Within r²SCAN+rVV10, FeNbSe3 (P-31c) is found to have an E_form of -0.65 eV/atom.

Within r2SCAN meta-GGA, AlRuO4 (I41md, #109) is found to have an E_form of -1.99 eV/atom.

Within HSEsol, HoAg16In15Se16S16 (C2, #5) is found to have an E_form of -0.58 eV/atom.

CrPd23Sb12Te12 (R3, #146) was studied in r2SCAN meta-GGA, where its E_form equals -0.39 eV/atom.

Within r2SCAN meta-GGA, Ca2AuGa5 (Amm2, #38) is found to have an E_form of -0.56 eV/atom.

Within r2SCAN meta-GGA, Sc3SnO (P4/mbm, #127) is found to have an E_form of -1.63 eV/atom.

Within r2SCAN meta-GGA, NdNiO2 (P4/mmm) is found to have an E_form of -2.38 eV/atom.

BeO (beryllium oxide) (P42/mnm, #136) was studied in r2SCAN meta-GGA, where its E_form equals -2.96 eV/atom. Experimentally, BeO (P63mc) has a formation enthalpy of -3.158 eV/atom (298 K, Kubaschewski thermochemical tables).